Simulation summary

ThPd2 (space group Cmcm, No. 63) | r²SCAN | density 11.88 g/cm³ | energy above competing phases 30 meV/atom | cohesive energy 5.60 eV/atom | states at Fermi level 0.59 per eV per atom
potassium aluminum sulfate (space group P-3, No. 147) | r²SCAN | volume 12.8 Å³/atom; vs experiment: KAl(SO4)2 (P321): volume = 12.72 Å³/atom (diffraction)
BaGa7 (space group P4/mmm) | r²SCAN | density 6.16 g/cm³ | energy above competing phases -8 meV/atom | cohesive energy 3.07 eV/atom | states at Fermi level 0.21 per eV per atom
3R-copper aluminum oxide | vdW-DF-cx | calculated band gap 1.96 eV
ε-NiIn | PBEsol | phonon-limited resistivity at 300 K 8.0 μΩ cm
alpha-PbO2-type tin dioxide (space group Pbcn, No. 60) | r²SCAN | net magnetic moment 0.00 μB/atom
TlMnIO6 (space group P312, No. 149) | r²SCAN+U | volume 15.4 Å³/atom
AgInSiTe4 (space group I-4, No. 82) | r²SCAN | formation energy -0.26 eV/atom
Ti4CNF4 (space group P2/m, No. 10) | r²SCAN+rVV10 | volume 11.0 Å³/atom
Cs2PbGeBr6 (space group P4mm) | HSE06 with spin-orbit coupling | Rashba coefficient of the valence edge in HSE06 0.11 eV Å | overall share of the conduction edge's spins on one axis in HSE06 50 % | excess of the least direct gap over the band gap with spin-orbit coupling in HSE06 0.00 eV | overall share of the valence edge's spins on one axis in HSE06 50 % | valley splitting of the valence edge in HSE06 0.000 meV
ZnAuPS4 (space group I-4, No. 82) | r²SCAN | formation energy -0.37 eV/atom
MgCdPtO4 (space group Imma, No. 74) | r²SCAN | formation energy -1.53 eV/atom
Na4CuAuAs2 (space group Pmma, No. 51) | r²SCAN+rVV10 | net magnetic moment 0.00 μB/atom
Cs2Pb2Si4O11 (space group Fmm2, No. 42) | r²SCAN | density 4.51 g/cm³ | cohesive energy 5.49 eV/atom
ThU3B8 (space group P6/mmm, No. 191) | PBEsol | net magnetic moment 0.00 μB/atom
HfWTc2 (space group Fm-3m) | r²SCAN | phonon-limited resistivity at 300 K 10.1 μΩ cm
Na2(BF4)(BH4) (space group P1, No. 1), gap: G0W0, wavelength: 157, thickness: 500 | G0W0 from r²SCAN | calculated band gap by G0W0 to which the spectrum is moved 10.73 eV
SrOsSi3 (space group I4mm, No. 107) | PBEsol | mean linear thermal expansion at 300 K in the full quasi-harmonic approximation by PBEsol 11.5 10⁻⁶/K | share of the other modes' expansion at 300 K that stiffening modes cancel, by PBEsol 0.0 %
Li3Sc(BO3)2 (space group P-1, No. 2) | PBEsol | calculated band gap 4.73 eV
BaYSi4 (space group P6/mmm, No. 191) | PBE | net magnetic moment 0.00 μB/atom
LaNiGe3 (space group I4mm) | r²SCAN | phonon-limited resistivity at 300 K along the best direction in r2SCAN 11.24 μΩ cm | ratio of the highest to the lowest resistivity by direction in r2SCAN 3.55 | phonon-limited resistivity at 77 K by Ziman's formula 2.44 μΩ cm | rise of the phonon-limited resistivity with temperature at 300 K in r2SCAN 0.358 % per K | Drude lifetime of the electrons at 300 K in r2SCAN 15.7 fs | plasma energy in r2SCAN 4.59 eV
BaSn4O2(BO3)2 (space group P-1, No. 2) | r²SCAN | net magnetic moment 0.00 μB/atom
Li4CeSn2 (space group R-3m, No. 166) | HSE06 | calculated band gap 0.00 eV
monoclinic double perovskite La2MgHfO6 | r²SCAN | net magnetic moment 0.00 μB/atom
silica (space group P6/mmm, No. 191) | HSE06 (remark: without LO-TO splitting) | highest zone-center phonon frequency 1235 cm-1; vs experiment: SiO2 (rutile (stishovite), P42/mnm): highest zone-centre phonon = 967 cm⁻¹ (Raman scattering)
CuCrF6 (space group P-1, No. 2) | HSE06 | largest atomic moment 1.62 μB | magnetisation 0.34 T
ThRhSi (space group P63/mmc) | PBEsol with the coupling to phonons | Sommerfeld coefficient γ 21.37 mJ/(mol K²)
K2S (space group Fm-3m), carriers: holes | PBEsol, with the gap widened to HSE06's | electronic permittivity with the gap widened to HSE06's 2.9 | static permittivity with the gap widened to HSE06's 5.9
LiSrN (space group P42/mmc) | r²SCAN+rVV10 | volume 17.9 Å³/atom
lead hexathiohypodiphosphate (space group P2_1/c, No. 14) | r²SCAN+rVV10 (remark: without LO-TO splitting) | highest zone-center phonon frequency 590 cm-1
RbMnBi (space group P4/nmm, No. 129) | r²SCAN+rVV10 | largest atomic moment 4.37 μB | magnetisation 0.00 T | lead of parallel spins over the best other order -221 meV per magnetic atom; vs experiment: ordered moment = 4.24 μB (powder, for Mn, 4.2 K, neutron diffraction)
Tl2SrCl4 (space group Amm2, No. 38) | r²SCAN+rVV10 | calculated band gap 3.72 eV